{"compound": "TaSi₃C₂Ge₂", "space_group": "P4̄m2, No. 115", "method": "PET-MAD-S 1.6 (machine-learned potential)", "elastic constant C44 [GPa]": 16.95, "Voigt-Reuss-Hill Poisson ratio ν_VRH": 0.364}
{"compound": "A15 Fe", "space_group": "Pm-3n", "experiment": "Fe (γ (fcc)): ordered moment 0.7 μB (for Fe, precipitates in fcc copper, 1.5-4.6 K, neutron diffraction)", "method": "PBEsol+SOC", "electronic DOS in a window of about ±0.2 eV centered on the Fermi energy [states/eV per atom]": 1.165, "max. atomic spin moment m_s [Bohr magnetons]": 2.324, "largest magnitude of the atomic orbital moment μ_L [Bohr magnetons]": 0.052}
{"compound": "Y₂Zn₂In", "space_group": "P4/mbm, No. 127", "system": "same cell size and shape as Y₂Au₂In", "method": "HSE", "calculated E_gap [eV]": 0.00}
{"compound": "AgI3", "space_group": "R-3m", "method": "GGA-PBEsol", "volume per atom [A^3/atom]": 37.6}
{"compound": "HfPd₅Al₄", "space_group": "P4/mmm, No. 123", "method": "r2SCAN+SOC", "ΔH_f [eV atom⁻¹]": -0.84}
{"compound": "Hf₃Zr₂NbN₆", "space_group": "P3m1, No. 156", "method": "GGA-PBEsol", "elastic constant C33 [GPa]": 564.2, "elastic constant C44 [GPa]": 137.4, "Voigt-Reuss-Hill Poisson ratio ν_VRH": 0.249, "v_L (polycrystal) [km/s]": 6.832, "transverse acoustic velocity v_T in polycrystalline form [km/s]": 3.947, "Debye characteristic temperature from elastic data [K]": 580.3}
{"compound": "D1a WNi₄", "experiment": "volume 11.67 Å³/atom (diffraction)", "method": "HSE", "volume per atom [A^3/atom]": 11.3}
{"compound": "MgGeSe₂", "space_group": "P4/mmm, No. 123", "method": "GGA-PBEsol", "incompressibility [GPa]": 66}
{"compound": "ScGaN₂", "space_group": "P3m1, No. 156", "system": "under 6 GPa", "method": "GGA-PBEsol", "static relative permittivity": 12.4}
{"compound": "Cd4Se3Te", "space_group": "Cm", "system": "+2.4% biaxial strain in the (100) plane", "method": "r²SCAN", "harmonic average of the effective mass of holes over crystal directions [m₀]": 0.243, "energy difference ΔE with respect to the unstrained lattice [meV atom⁻¹]": 7.834, "average in-plane stress (σ_xx + σ_yy)/2 (tensile > 0) [GPa]": 1.809}
{"compound": "Nb2S2SeTe", "system": "sheet", "method": "HSE", "remark": "doubtful", "vacuum work function [eV]": 5.94}
{"compound": "La₄ZnAg₂In", "space_group": "R3̄m, No. 166", "method": "PET-MAD-S 1.6 (machine-learned potential)", "incompressibility [GPa]": 50}